First-principles data

Sr-Mg-Au-Al compound SrMgAu2Al2 (space group P-3m1) / SevenNet-0 (machine-learned potential) / heat of formation: -0.59 eV per atom
Hf2TiRu3Al6 (space group Imm2) / PET-MAD-S 1.6 (machine-learned potential) / transverse sound velocity vt of the polycrystalline aggregate: 2.555 km/s / elastic Debye temperature θD: 344.8 K
YTeI (space group P4/nmm) / hybrid DFT (HSE06) / calculated bandgap energy: 1.48 eV
Zr2NbNi2 (space group Immm) / DFT (PBEsol) / elastic Debye temperature θD: 247.1 K
Pd-In compound Pd3In (space group P6_3/mmc) / DFT-LDA (remark: doubtful: it includes the strain energy of another functional's geometry) / heat of formation: -0.43 eV per atom [experimental value: Pd3In (I4/mmm): formation enthalpy -212.6 kJ/mol (powder, 320 K, liquid-tin solution calorimetry)]
9R-zinc sulfide (space group R3m) / Hartree-Fock / calculated bandgap energy: 10.36 eV [experimental value: ZnS (phase not stated): band gap 3.8 eV (n-type)]
zirconium vanadium arsenide (ZrVAs2) (space group P6_3mc) / r2SCAN+D3(BJ) (remark: not the ground state) / density of states within about 0.2 eV of the Fermi energy: 0.639 states/eV per atom / spin polarisation in the vicinity of the Fermi level: 34.40 % / max. atomic spin moment ms: 2.109 μB
ordered Sr0.25Ca0.75S (space group P4/mmm), +1.5% uniaxial strain along [110] / DFT (r2SCAN) / average volume per atom: 24.6 Å³ per atom
lead rhodium fluoride (PbRhF6) (space group R-3) / DFT (r2SCAN) / average volume per atom: 15.2 Å³ per atom
PdNi2Al (space group P4/mmm) / HISS (remark: doubtful: the cell isn't fully relaxed; without LO-TO splitting) / highest phonon wavenumber at q = 0 (without LO–TO splitting): 298 cm⁻¹
ordered Sc0.5In0.5N (space group I4_1/amd) / revTPSS (remark: doubtful: it includes the strain energy of another functional's geometry) / heat of formation: -0.85 eV per atom
monoclinic NiP2 (space group C2/c) / DFT (PBEsol) / average volume per atom: 14.2 Å³ per atom [experimental value: volume 14.59 Å³/atom (diffraction)]
Ga2S2Te (space group I4_1md) / hybrid DFT (HSE06) / calculated bandgap energy: 3.08 eV
NiCu2Ag (space group P2/m) / DFT (r2SCAN) / magnetic moment: 0.11 μB/atom
FeSi (space group P6/mmm), on the lattice of FeGe / DFT (PBEsol) / magnetic moment: 0.62 μB/atom [experimental value: unstrained FeSi (phase not stated): saturation moment per atom 0.1 μB (5 K, disordered alloy, per Fe atom, magnetisation measurements)]
VTiCN (space group R3m) / AM05 / average volume per atom: 9.1 Å³ per atom
TlInSeCl6 (space group I-4), -2.4% uniaxial strain along [001] / hybrid DFT (HSE06) / calculated bandgap energy: 2.83 eV
ordered Rb2Te0.5Se0.5 (space group P4/mmm) / vdW-DF-cx / wavenumber of the lowest-lying optical phonon at the Brillouin zone centre (negative if imaginary): 48.84 cm⁻¹
niobium zirconium titanium nitride (NbZr4TiN6) (space group P4mm) / PET-OMat-S (machine-learned potential) / incompressibility: 244 GPa
Zn2GeTe4 (space group I-42m), +0.75% uniaxial strain along [100] / DFT (r2SCAN) (remark: without LO-TO splitting) / highest phonon wavenumber at q = 0 (without LO–TO splitting): 224 cm⁻¹
Ca5SeS3Te (space group Cm) / DFT (PBEsol) (remark: doubtful) / CBM effective mass: 0.39 m_0
Rh-Al-Cu compound RhAlCu4 (space group P4/mmm) / DFT (r2SCAN) / heat of formation: -0.08 eV per atom
Ti3Al5 (space group Pmm2) / DFT (r2SCAN) / average volume per atom: 16.2 Å³ per atom
Y-Zr-Au compound YZr2Au (space group P4mm) / DFT-LDA / calculated bandgap energy: 0.00 eV